First-principles data

* Pb5Se2Te3 in Immm: r2SCAN+rVV10 volume 32.1 A^3/atom
* Ga2PoTe3Zn in Cm: PET-MAD-S 1.6 (machine-learned potential) volume 31.1 A^3/atom
* ScMn3Ni6Cu6 in R3: PET-OMat-S (machine-learned potential) volume 12.5 A^3/atom
* Ca4NSb2 in I4/mmm: r²SCAN volume 26.1 A^3/atom
* In2Mg7 in P-31m: GAM volume 22.9 A^3/atom
* YHfTiRh3 in I4/mmm: PBEsol volume 16.9 A^3/atom
* Al2GaIn2P3Sb2 in C2: SevenNet-0+D3(BJ) (machine-learned potential) volume 25.4 A^3/atom
* TaAs2 in I4/mmm: r²SCAN volume 16.6 A^3/atom
* ZrS2 in P21/m: MACE-MPA-0 (machine-learned potential) volume 20.9 A^3/atom
* Bi3Ga in Pm-3m: PET-MAD-S 1.6 (machine-learned potential) volume 29.1 A^3/atom
* KBaHgSb in F-43m: r²SCAN volume 36.0 A^3/atom
* K2CdSiTe4 in I-42m: r²SCAN volume 33.7 A^3/atom
* AgNO3 in P2_12_12: PET-OMAD-S (machine-learned potential) volume 13.0 A^3/atom; vs observed: AgNO3 (Pbca): volume = 12.97 Å³/atom (diffraction)
* Pd4AgO8 in C2/m: MACE-MPA-0 (machine-learned potential) volume 14.3 A^3/atom
* α-UO3 in P-3m1: SevenNet-0 (machine-learned potential) volume 13.0 A^3/atom; vs observed: UO3 (Pm-3m): volume = 18.06 Å³/atom (diffraction)
* LaSm3N4 in Pm-3m: PBEsol volume 16.1 A^3/atom